{"compound": "CsCl-type CsI", "space_group": "Pm-3m", "method": "r²SCAN0", "lattice constant a [Å]": 4.609, "experimental value": "a = 4.56 Å (CsCl type (B2), 298 K)"}
{"compound": "orthoferrite YFeO₃", "method": "PBE+D3", "remark": "of the electrons alone, at long wavelengths", "refractive index": 3.49, "birefringence": 0.230, "experimental value": "size of the birefringence = 0.034 (single crystal, n_a - n_b, light along c, wavelengths 1100-1800 nm; later compensator data somewhat smaller, polarization rotation spectrum)"}
{"compound": "Rb₂In₂Te₆O₁₆", "space_group": "P1̄", "system": "r²SCAN-relaxed geometry", "method": "HISS", "calculated least direct gap [eV]": 4.96}
{"compound": "A15 V₃Ge", "method": "vdW-DF2", "calculated band gap [eV]": 0.00, "experimental value": "band gap = 0 eV (A15, a metal, no gap)"}
{"compound": "Li2MoO4", "space_group": "R-3", "method": "r²SCANh", "calculated band gap [eV]": 5.78}
{"compound": "mullite-type PbAlO₄B", "method": "SCAN", "volume [Å³/atom]": 11.5, "experimental value": "volume = 11.33 Å³/atom (diffraction)"}
{"compound": "MnWO4", "space_group": "P2/c", "method": "vdW-DF2", "calculated band gap [eV]": 1.35}
{"compound": "WNa₃O₄Cl", "space_group": "P4/nmm", "method": "revPBE", "volume [Å³/atom]": 18.4, "experimental value": "volume = 16.83 Å³/atom (293 K, diffraction)"}
{"compound": "Sc₂CdS₄ thiospinel", "method": "r²SCANh", "lattice constant a [Å]": 10.769, "experimental value": "a = 10.733 Å (spinel)"}
{"compound": "fayalite (ferrous orthosilicate)", "method": "r²SCAN+D4", "spin moment of Fe [μB]": 3.41, "experimental value": "ordered moment = 4.4 μB (single crystal, for Fe, single-crystal neutron diffraction)"}
{"compound": "α-lithia", "method": "DFT (PBE)", "isotropic shear modulus [GPa]": 67.9, "isotropic Young's modulus [GPa]": 159, "isotropic Poisson's ratio": 0.168, "elastic constant C11 [GPa]": 202, "elastic constant C12 [GPa]": 17.9, "elastic constant C13 [GPa]": 17.9, "experimental value": "Young's modulus = 140 GPa (ceramic), C11 = 216 GPa, C12 = 25 GPa"}
{"compound": "AgGaTe2", "space_group": "I-42d", "method": "AM05", "volume [Å³/atom]": 30.1, "experimental value": "volume = 29.51 Å³/atom (diffraction)"}
{"compound": "carlinite (thallous sulfide)", "method": "r²SCANh", "calculated band gap [eV]": 1.48, "experimental value": "band gap = 1.12 eV (anti-CdI2-type superstructure, optical absorption)"}
{"compound": "YFe3", "space_group": "R-3m", "method": "LAK", "spin moment of Y [μB]": 0.65, "spin moment of Fe [μB]": 2.99, "experimental value": "ordered moment = 1.77 μB (polycrystal, for Fe, 2 K, mean over Fe sites)"}
{"compound": "SrO₂ (strontium peroxide)", "space_group": "I4/mmm", "method": "r²SCAN0", "calculated least direct gap [eV]": 5.63}
{"compound": "cubic RbBH4", "space_group": "F-43m", "method": "DFT-LDA", "bulk modulus [GPa]": 19, "experimental value": "RbBH4 (Fm-3m): bulk modulus = 14.5 GPa"}
{"compound": "orthorhombic barium iodide", "method": "DFT (PBEsol)", "formation energy [eV/atom]": -1.82, "experimental value": "formation enthalpy = -602 kJ/mol, or -2.08 eV/atom (298 K)"}
{"compound": "rock-salt TiN", "space_group": "Fm-3m", "method": "r²SCAN, harmonic", "remark": "the same as without the splitting, since it is a metal in r²SCAN", "highest phonon at Γ with LO-TO splitting [cm⁻¹]": 522}
{"compound": "normal spinel magnesium aluminum oxide", "method": "r²SCAN0", "remark": "the highest polar mode's", "TO phonon at Γ [cm⁻¹]": 695}
{"compound": "powellite (calcium molybdate)", "method": "rev-vdW-DF2", "lattice constant a [Å]": 5.230, "lattice constant c [Å]": 11.395, "experimental value": "a = 5.23, c = 11.44 Å"}
{"compound": "CaTa4O11", "space_group": "P6322", "method": "MS2", "volume [Å³/atom]": 12.8, "experimental value": "volume = 12.84 Å³/atom (diffraction)"}
{"compound": "Pd₂EuSi₂", "space_group": "I4/mmm", "method": "PBE0", "remark": "the same as without the splitting, since it is a metal in PBE0", "highest phonon at Γ with LO-TO splitting [cm⁻¹]": 380}
{"compound": "hexagonal tantalum diboride", "method": "DFT-LDA", "volume [Å³/atom]": 8.8, "experimental value": "volume = 8.98 Å³/atom (diffraction)"}
{"compound": "C15 ScIr2", "space_group": "Fd-3m", "system": "on the r2SCAN structure", "method": "RPA", "formation energy [eV/atom]": -0.72, "experimental value": "formation enthalpy = -199 kJ/mol, or -0.687 eV per atom (by direct synthesis calorimetry)"}